Simulation summary

According to PBEsol, monoclinic Cd₃TeO₆ ((001) in-plane biaxial strain of +2%, no out-of-plane cell relaxation) has a calculated minimum direct band gap of 0.359 eV.

At the r²SCAN level, an ultrathin sheet of In₃GaSe₃S (in-plane strain: -1.5%, biaxial) shows a calculated minimum direct band gap of 2.075 eV.

At the r²SCAN0+D4 level, Ga₄Al₂P₅As (Pmm2) shows a calculated minimum direct band gap of 3.083 eV.

According to r²SCAN+rVV10, Sn₃GeSe₄ (Pm) ((001) in-plane biaxial strain of -0.5%) has a calculated minimum direct band gap of 1.150 eV.

At the HSE06@PBE level, Lu₂GaAlO₆ (C2/m) shows a calculated minimum direct band gap of 5.639 eV.

At the r²SCAN+rVV10 level, Sn₂PtS₅Se (P3m1) (under uniaxial strain of +0.5% in the [0001] direction) shows a calculated minimum direct band gap of 1.575 eV.

At the HSE06 level, La₄Zr₃O₁₂ (R-3) shows a calculated minimum direct band gap of 5.477 eV.

At the HSE06 level, half-Heusler ScPtSb shows a calculated minimum direct band gap of 1.144 eV.

At the HSE06@PBE level, GaAl₇N₈ (P3m1) ((0001) in-plane biaxial strain of -0.75%) shows a calculated minimum direct band gap of 4.731 eV.

At the LDA level, Ag₂ClBr (R-3m) ((0001) in-plane biaxial strain of -1.5%) shows a calculated minimum direct band gap of 0.467 eV.

According to HSE06@PBE, CdHgPCl (Pmm2) ((010) in-plane biaxial strain of -2.4%) has a calculated minimum direct band gap of 1.819 eV.

According to GW (G0W0@PBE), GeSi3 (R3m) (+2.4% biaxial strain in the (0001) plane) has a calculated minimum direct band gap of 1.097 eV.

According to GLLB-SC, an ultrathin sheet of SrPbPBr has a calculated minimum direct band gap of 2.629 eV.

According to HSE06@PBE, HfSi2N4 (Cc) has a calculated minimum direct band gap of 3.300 eV.

At the HSE06@PBE level, wurtzite SiC ((0001) in-plane biaxial strain of +1.5%, no out-of-plane cell relaxation) shows a calculated minimum direct band gap of 4.878 eV. In experiments on unstrained SiC (cubic, F-43m), the smallest direct gap is 6.0 eV (300 K).

According to r²SCAN, InSb (P63mc) (on the lattice of GaSb) has a calculated minimum direct band gap of 0.914 eV. Experimentally, unstrained InSb (zinc blende, F-43m) has a band gap of 0.17 eV (300 K, FTIR transmittance).

According to HSE06@PBE, rock-salt ZnO (Fm-3m) has a calculated minimum direct band gap of 3.394 eV. Measurements on ZnO (P63mc) find a band gap of 3.44 eV (0 K, direct).

At the GW (G0W0@PBE) level, CdZnF₄ (Cmmm) shows a calculated minimum direct band gap of 6.109 eV.

According to PBEsol, InAl3O6 (Cm) (-1.6% biaxial strain in the (001) plane) has a calculated minimum direct band gap of 3.379 eV.

According to HSE06, Y₃Sc₂InN₆ (P3m1) has a calculated minimum direct band gap of 2.079 eV.

According to HSE06@PBE, an ultrathin sheet of Sn₂S₃Se (in-plane strain: +3%, biaxial) has a calculated minimum direct band gap of 2.038 eV.

At the SCAN level, Ba₃HfTi₂O₉ (Amm2) shows a calculated minimum direct band gap of 3.322 eV.

At the HSE06 level, ZrTi₃O₈ (Pm) (under uniaxial strain of +2% in the [100] direction) shows a calculated minimum direct band gap of 4.691 eV.

At the PBE level, Mo₄S₅Se₃ (Cm) shows a calculated minimum direct band gap of 1.374 eV.

According to PBEsol, Ba₄Ti₃O₁₀ (Cmce) (under uniaxial strain of -1.2% in the [010] direction) has a calculated minimum direct band gap of 1.897 eV.

According to HSE06@PBE, In₂AlPAs₂ (Imm2) (+3% shear, axes [010] and [001]) has a calculated minimum direct band gap of 1.235 eV.

According to GW (G0W0@PBE), rock-salt CdS (Fm-3m) has a calculated minimum direct band gap of 2.623 eV. In the lab, CdS (hexagonal, P63mc) shows a band gap of 2.42 eV.

At the PBE level, K5NaSe3 (P-62m) shows a calculated minimum direct band gap of 1.176 eV.

At the PBEsol level, AlB₃N₃P (Cm) ((001) in-plane biaxial strain of +2%) shows a calculated minimum direct band gap of 1.340 eV.

According to HSE06@PBE, Ge2STe (R3m) (+1.5% biaxial strain in the (10-10) plane, other dimensions held) has a calculated minimum direct band gap of 0.667 eV.

According to PBE, zinc-blende SiGe has a calculated minimum direct band gap of 1.304 eV.

According to PBEsol, proustite Ag₃AsS₃ (under uniaxial strain of +3% in the [0001] direction) has a calculated minimum direct band gap of 1.347 eV. Measurements on unstrained Ag3AsS3 (R3c) find a smallest direct gap of 2.17 eV (optical absorption).